Simulation summary

formula  space group  system  lab value  theory  remark  result
Ruddlesden-Popper Ba2ZrO4  I4/mmm, No. 139  +1.5% strain applied along the [110] axis  -  RPBE  doubtful: it includes the strain energy of another functional's geometry  E_strain 0.068 meV atom⁻¹
wurtzite GaP  P6_3mc, No. 186  (0001) biaxial strain, ε = +1.5%  unstrained GaP (zincblende, F-43m): static permittivity = 11.1 (300 K)  r2SCAN meta-GGA  -  ε(0) 11.4
orthorhombic Ge1 Nb1 Si1 Ti1  Pmm2, No. 25  -  -  DFT (PBEsol)  -  cell volume per atom 15.4 Å3/atom
tetragonal Ag1 Cs2 I6 Sb1  P4/mmm, No. 123  -0.75% strain applied along the [110] axis  -  DFT (PBE)  -  E_strain 0.149 meV atom⁻¹; stress along the uniaxial loading direction (positive for tension) -0.139 GPa
cubic Co-Al compound CoAl  Pm-3m, No. 221  using the CoSi cell parameters  -  DFT-LDA  -  net magnetic moment μ 0.00 μB/atom
trigonal As2 Ga3 P1  P3m1, No. 156  -  -  r2SCAN meta-GGA  -  harmonic average of the effective mass of holes over crystal directions 0.138 m0
cubic aluminum indium nitride (Al3InN4)  P-43m, No. 215  at 1.5 gigapascals  -  DFT (PBE)  -  cell parameter a 4.545 Å; density 4.454 g/cm3; mean distance to the closest neighbouring atom 1.947 Å; shortest In–neighbor distance in the first coordination shell 2.124 Å; longest In–X distance (X = first-shell neighbor) 2.124 Å; change in cell volume -0.847 %
trigonal rubidium platinum carbide (Rb2PtC2)  P-3m1, No. 164  using the K2PtC2 cell parameters  -  DFT (PBE)  -  min. optical phonon freq. at Γ (imag. as negative) 43.94 cm⁻¹
trigonal cesium potassium tin fluoride (CsKSnF6)  P3m1, No. 156  -  -  DFT (PBEsol)  -  conduction-band effective mass 0.66 m0
indium sulfide (InS)  -  free-standing 2D crystal, uniaxially strained by +1.2% along a shortest lattice vector  -  DFT (PBEsol)  -  mean distance to the closest neighbouring atom 2.518 Å; out-of-plane distance between the outermost atoms 5.141 Å; shortest S–neighbor distance in the first coordination shell 2.518 Å; longest S–X distance (X = first-shell neighbor) 2.524 Å; resulting in-plane strain in the transverse direction -0.400 %
tetragonal indium gallium aluminum nitride (In2GaAlN4)  I-4, No. 82  (001) biaxial strain, ε = +1.5%  -  DFT (PBEsol)  -  out-of-plane strain ε⊥ for the (001) orientation -1.944 %
orthorhombic zirconium tantalum niobium nitride (ZrTaNbN3)  Imm2, No. 44  +1% strain applied along the [100] axis  -  DFT (PBE)  -  cell volume per atom 11.3 Å3/atom
Mo2SSe3  P3m1  +3.6% uniaxial strain along [0001], other dimensions held  -  PBE+D3(BJ)  -  conduction-band effective mass 0.70 m0
geikielite (MgTiO3)  -  -  band gap = 3.7 eV (298 K)  GW (G0W0@PBE)  -  computed energy gap 5.61 eV
orthorhombic titanium manganese indium arsenide (Ti3Mn3InAs)  Amm2, No. 38  -  -  PET-OMat-S (machine-learned potential)  -  formation energy -0.13 eV atom⁻¹
orthorhombic Ge1 O2 Pb1 S2  Cmmm, No. 65  -  -  DFT (PBE)  -  computed energy gap 0.00 eV
B1 NaI  -  (001) in-plane biaxial strain of +2.4%, no out-of-plane cell relaxation  unstrained NaI (Fm-3m): electronic permittivity = 2.93, refractive index = 1.7745 (at 589 nm, 298 K)  DFT (PBEsol)  -  min. optical phonon freq. at Γ (imag. as negative) 95.22 cm⁻¹; average high-frequency dielectric constant 3.400; isotropically averaged refractive index n(λ → ∞) 1.844; extraordinary minus ordinary refractive index 0.000
rorisite (CaFCl)  P4/nmm  +1.2% biaxial strain in the (100) plane  -  r2SCAN meta-GGA  -  E_strain 1.213 meV atom⁻¹; ⟨σ∥⟩ (tension positive) 1.157 GPa
diamond-cubic Ge  Fd-3m  -  microindentation hardness = 800 kgf/mm² (single crystal), longitudinal speed of sound = 5.32 km/s, transverse speed of sound = 3.26 km/s, Debye temperature = 374 K (compiled low-temperature limit)  DFT-LDA  -  Vickers hardness (empirical model) 7.329 GPa; polycrystalline P-wave velocity 5.052 km s⁻¹; polycrystalline transverse sound velocity 3.018 km s⁻¹; Debye temperature derived from elastic moduli 351.6 K
orthorhombic Ta-Nb-Bi compound TaNb3Bi4  Pmm2, No. 25  at 1.5 gigapascals  -  DFT (PBE)  -  cell parameter a 3.830 Å; lattice constant b 3.840 Å; c 12.45 Å; density 11.75 g/cm3; mean distance to the closest neighbouring atom 2.873 Å; shortest Ta–neighbor distance in the first coordination shell 2.873 Å
orthorhombic indium aluminum oxide (InAlO3)  Imma, No. 74  using the LaAlO3 cell parameters  -  HSE06@PBE  -  computed minimum direct energy gap 2.752 eV
tetragonal Al-Mn-Ag compound Al2MnAg  P4/mmm, No. 123  using the Al2MnCu cell parameters  -  DFT (PBE)  -  density of electronic states g(E) within roughly 0.2 eV on either side of the Fermi level 0.508 states/eV per atom; Fermi-surface average of vF 3.421 10⁵ m/s; spin polarization near the Fermi level -61.04 %; largest atomic spin magnetic moment 1.446 Bohr magnetons
Fe2Si  P63/mmc  at 1.5 GPa  Fe2Si (phase not stated) at ambient pressure: density = 7 g/cm³  DFT (PBEsol)  -  cell parameter a 3.961 Å; c 4.815 Å; density 7.098 g/cm3; mean distance to the closest neighbouring atom 2.327 Å; shortest Si–neighbor distance in the first coordination shell 2.287 Å; longest Si–X distance (X = first-shell neighbor) 2.584 Å
tetragonal yttrium lead tantalum oxide (YPb2TaO6)  P4/mmm, No. 123  -  -  r2SCAN meta-GGA  -  computed minimum direct energy gap 2.097 eV
hexagonal hafnium cobalt germanide (HfCo6Ge6)  P6/mmm, No. 191  -  -  DFT (PBEsol)  -  density of electronic states g(E) within roughly 0.4 eV on either side of the Fermi level 0.700 states/eV per atom
SbBN2  Pmmn  at 4.5 GPa  -  rev-vdW-DF2  -  cell parameter a 2.701 Å; lattice constant b 4.680 Å; c 7.013 Å; density 6.018 g/cm3; mean distance to the closest neighbouring atom 1.636 Å; shortest B–neighbor distance in the first coordination shell 1.469 Å
tetragonal Pt-Ag-Cu-In compound Pt4AgCuIn2  P4/mmm, No. 123  -  -  PW91  doubtful: it includes the strain energy of another functional's geometry  formation energy -0.27 eV atom⁻¹
monoclinic Ge1 Si6 Sn1  Pm, No. 6  +0.75% strain applied along the [010] axis  -  PET-MAD-S 1.6 (machine-learned potential)  -  cell volume per atom 22.2 Å3/atom
orthorhombic B1 Ga1 P1 Sb1  Pmm2, No. 25  -  -  MACE-MPA-0 (machine-learned potential)  without LO-TO splitting  ω_max(Γ) 486 cm⁻¹
cubic O4 Si1 Ti1  F-43m, No. 216  (001) biaxial strain, ε = +1.5%  -  DFT (PBE)  -  min. optical phonon freq. at Γ (imag. as negative) 51.55 cm⁻¹; average high-frequency dielectric constant 2.608; isotropically averaged refractive index n(λ → ∞) 1.615; extraordinary minus ordinary refractive index -0.023
trigonal Al4 S1 Se3  P3m1, No. 156  (0001) biaxial strain, ε = +2.4%  -  MACE-MPA-0+D3(BJ) (machine-learned potential)  -  cell volume per atom 24.7 Å3/atom
trigonal Al2 As1 P1  P3m1, No. 156  +2% strain applied along the [0001] axis  -  DFT (PBE)  -  harmonic average of the effective mass of holes over crystal directions 0.357 m0